First-principles data

We ran MS2 on FeSi-type CrSi and found that its enthalpy of formation is -0.10 eV/atom. Measurements on it find a formation enthalpy of -15 kcal/mol (298 K).
We ran r2SCAN+rVV10 on CsCeCdSe3 in Cmcm, orthorhombic and found that its enthalpy of formation is -1.61 eV/atom.
We ran r2SCAN+D3 on W18O49 in P2/m, monoclinic and found that its enthalpy of formation is -2.29 eV/atom. When W18O49 (P2/m) is measured, the formation enthalpy is -13800 kJ/mol (monoclinic).
We ran PBE on 1T-SnSe2 in P-3m1 and found that its enthalpy of formation is -0.34 eV/atom. In the lab, SnSe2 (P-3m1) shows a formation enthalpy of -121.34 kJ/mol.
We ran vdW-DF3-opt2 on RbAg2SbS4 in P3_221, trigonal and found that its enthalpy of formation is -0.40 eV/atom.
When beta-Na2S2 is calculated with revPBE, the enthalpy of formation is -0.81 eV/atom. In experiments on it, the formation enthalpy is -398 kJ/mol, or -1.03 eV/atom (powder, 298.15 K, experimental value quoted from the National Bureau of Standards tables).
We ran HSEsol on Bi12TiO20 in I23 and found that its enthalpy of formation is -1.37 eV/atom.
We ran B3LYP on Hg7InS6Cl5 in P-1, triclinic (remark: it relaxed far from the starting structure) and found that its enthalpy of formation is -0.47 eV/atom.
We ran r2SCAN+rVV10 on delafossite AgInO2 in R-3m, rhombohedral and found that its enthalpy of formation is -1.27 eV/atom.
We ran HSE06+D3 on YAu3 in Pmmn, orthorhombic and found that its enthalpy of formation is -0.75 eV/atom.
When C40 VSi2 in P6_422, hexagonal is calculated with revTPSS, the enthalpy of formation is -0.65 eV/atom. Experimentally, it has a formation enthalpy of -30 kcal/mol, or -0.434 eV/atom (298 K).
When AlBr3 in P21/c is calculated with MACE-MPA-0 (a learned potential that was trained on PBE), at its own relaxed structure and not DFT's, the enthalpy of formation is -1.12 eV/atom. Measurements on AlBr3 (P21/c) find a formation enthalpy of -527.2 kJ/mol (monoclinic, 298 K).
When Cs3Cu2I5 in Pnma, orthorhombic is calculated with optB88-vdW, the enthalpy of formation is -1.08 eV/atom.
When K3SmAs2S8 in C2/c, monoclinic is calculated with LDA, the enthalpy of formation is -0.94 eV/atom.
We ran vdW-DF3-opt2 on Sr2SnSe5 in P2_12_12, orthorhombic and found that its enthalpy of formation is -1.23 eV/atom.
When KInS2 in C2/c, monoclinic is calculated with r2SCAN+D4, the enthalpy of formation is -1.16 eV/atom.
We ran vdW-DF2 on Lu5Si3 in P6_3/mcm, hexagonal and found that its enthalpy of formation is -0.53 eV/atom.
When SrMgSnSe4 in Fdd2, orthorhombic is calculated with vdW-DF-cx, the enthalpy of formation is -1.11 eV/atom.
When Hf5Sn3 in P6_3/mcm, hexagonal is calculated with PBE, the enthalpy of formation is -0.37 eV/atom.
When CaZnOS in P6_3mc, hexagonal is calculated with r2SCAN+D3, the enthalpy of formation is -2.12 eV/atom.
We ran r²SCAN on orthorhombic Cd2SnO4 and found that its enthalpy of formation is -1.55 eV/atom.
When Co2B in I4/mcm, tetragonal is calculated with PET-OMATPES (a learned potential that was trained on r2SCAN), at its own relaxed structure and not DFT's, the enthalpy of formation is -0.19 eV/atom.
We ran RPBE on LiYbW2O8 in P2/c, monoclinic and found that its enthalpy of formation is -2.25 eV/atom.
We ran r2SCAN+D4 on monoclinic Al2Mo3O12 and found that its enthalpy of formation is -2.48 eV/atom.